{"formula": "BiSbTe3", "case": "2D slab", "xc": "GGA-PBE", "a-axis length [angstrom]": 4.359, "unit cell dimension b [angstrom]": 7.566, "avg. NN distance rNN [angstrom]": 3.041, "thickness d from the bottommost to the topmost atom [angstrom]": 7.500}
{"formula": "CuLiBr2", "sg": "P-4m2", "case": "+1.5% (001) biaxial strain", "xc": "B3PW91", "theoretical band gap Eg [eV]": 2.98}
{"formula": "AlCuNiRu", "sg": "P4mm", "case": "under uniaxial strain of -2% in the [001] direction", "xc": "WC", "average volume per atom [Å^3/atom]": 12.1}
{"formula": "AlGa2In3N6", "sg": "Cm", "case": "under +3.6% shear between [001] and [010]", "xc": "GGA-PBE", "avg. NN distance rNN [angstrom]": 2.011, "minimum first-shell distance around Al [angstrom]": 1.920, "d_max from Al to its first coordination shell [angstrom]": 1.990}
{"formula": "B27 titanium monosilicide", "case": "under uniaxial strain of +1% in the [010] direction", "xc": "LDA", "a-axis length [angstrom]": 6.379, "unit cell dimension b [angstrom]": 3.629, "lattice constant c [angstrom]": 4.923, "density ρ [g/cm^3]": 4.426, "avg. NN distance rNN [angstrom]": 2.456, "minimum first-shell distance around Si [angstrom]": 2.387, "expt.": "TiSi (Pnma): a = 6.55, b = 3.64, c = 4.99 Å (published cell of synthetic TiSi, on the paper's own axes); unstrained TiSi (orthorhombic, Pnma): density 4.34 g/cm³ (printed as specific gravity)"}
{"formula": "V3Ti2HfN6", "sg": "C2/m", "xc": "PET-OMAD-S (machine-learned potential)", "minimum optical phonon frequency ω_min at the Γ point (imaginary modes negative) [1/cm]": -113.1}
{"formula": "nickel", "xc": "GGA-PBE", "mean density of states in a window of roughly ±0.2 eV centred on EF [states/eV per atom]": 1.575, "avg. Fermi velocity vF [10⁵ m/s]": 2.962, "spin polarisation in the vicinity of the Fermi level [%]": -78.39, "maximum atom-resolved spin moment [Bohr magnetons]": 0.683, "expt.": "ordered moment 0.6 μB (fcc, for Ni, 0 K, neutron diffraction)"}
{"formula": "GeSi3", "sg": "R3m", "case": "+1.5% (0001) biaxial strain", "xc": "Tersoff (force field)", "remark": "without LO-TO splitting", "maximum zone-center phonon frequency (no LO-TO splitting) [1/cm]": 503, "expt.": "Si0.75Ge0.25 (diamond-type random alloy, Fd-3m): highest zone-centre phonon 502 cm⁻¹ (film, 300 K, Raman scattering)"}
{"formula": "Ti2Si3C3Sn2", "sg": "R3m", "xc": "rev-vdW-DF2", "mean density of states in a window of roughly ±0.2 eV centred on EF [states/eV per atom]": 0.591, "spin polarisation in the vicinity of the Fermi level [%]": 11.69, "maximum atom-resolved spin moment [Bohr magnetons]": 0.378}
{"formula": "SnSSe", "case": "2D slab, constrained to the PtSSe lattice", "xc": "LDA", "EA [eV]": 5.16}
{"formula": "B2AsSb", "sg": "P3m1", "xc": "revPBE", "average volume per atom [Å^3/atom]": 16.3}
{"formula": "BiSe", "sg": "P63mc", "xc": "PBE+D3(BJ)", "remark": "doubtful", "avg. Fermi velocity vF [10⁵ m/s]": 4.458}
{"formula": "MnCrAs2", "sg": "Pmc21", "xc": "GGA-PBE", "remark": "doubtful", "mean density of states in a window of roughly ±0.2 eV centred on EF [states/eV per atom]": 0.511, "spin polarisation in the vicinity of the Fermi level [%]": -29.59}
{"formula": "Ni2Fe3", "sg": "P4/mmm", "xc": "GGA-PBE", "a-axis length [angstrom]": 2.500, "lattice constant c [angstrom]": 18.25, "density ρ [g/cm^3]": 8.294, "avg. NN distance rNN [angstrom]": 2.500, "minimum first-shell distance around Ni [angstrom]": 2.500, "d_max from Ni to its first coordination shell [angstrom]": 2.522}
{"formula": "WO2Cl", "sg": "P4/mmm", "case": "+1.6% (001) biaxial strain", "xc": "r²SCAN", "theoretical band gap Eg [eV]": 0.00}
{"formula": "MoSSe", "case": "2D slab, biaxial in-plane strain ε = +1.5%", "xc": "r²SCAN", "theoretical band gap Eg [eV]": 1.31}
{"formula": "ZnMg4S5", "sg": "C2/m", "xc": "GGA-PBE", "K0 [GPa]": 77}
{"formula": "GaAlPSb", "sg": "R3m", "case": "+3% biaxial strain in the (10-10) plane", "xc": "GGA-PBEsol", "(10-10) out-of-plane strain [%]": -1.856}
{"formula": "In5Bi3", "sg": "I4/mcm", "case": "+1.5% uniaxial strain along [110]", "xc": "GGA-PBE", "remark": "doubtful", "lattice constant c [angstrom]": 13.21, "expt.": "unstrained In5Bi3 (I4/mcm): a = 8.544, c = 12.68 Å (X-ray powder diffraction)"}
{"formula": "4H-zinc sulphide", "case": "-0.75% (0001) biaxial strain", "xc": "PET-MAD-S 1.6 (machine-learned potential)", "average volume per atom [Å^3/atom]": 19.4, "expt.": "unstrained ZnS (4-layer polytype, P63mc): volume 19.81 Å³/atom (diffraction)"}
{"formula": "MnCoGeSi", "sg": "P21", "case": "+2% biaxial strain in the (001) plane", "xc": "MACE-MPA-0 (machine-learned potential)", "strain energy [meV atom⁻¹]": 8.232, "direction-averaged in-plane stress σip (positive for tension) [GPa]": 5.297}
{"formula": "selenium", "sg": "P3121", "case": "-1.5% (0001) biaxial strain", "xc": "PBE+D3(BJ)", "remark": "doubtful", "harmonic average of the effective mass of holes over crystal directions [m_0]": 0.251, "expt.": "unstrained Se (trigonal, P3121): hole mass 1.4 m_e (density-of-states)"}
{"formula": "GaIn4As2P3", "sg": "I-4m2", "xc": "SevenNet-0 (machine-learned potential)", "minimum optical phonon frequency ω_min at the Γ point (imaginary modes negative) [1/cm]": 46.25}
{"formula": "MnP-type nickel germanide", "case": "under uniaxial strain of -0.75% in the [100] direction", "xc": "GGA-PBEsol", "mean density of states in a window of roughly ±0.2 eV centred on EF [states/eV per atom]": 0.299, "strain energy [meV atom⁻¹]": 0.437, "uniaxial stress (+ tensile, − compressive) [GPa]": -1.192}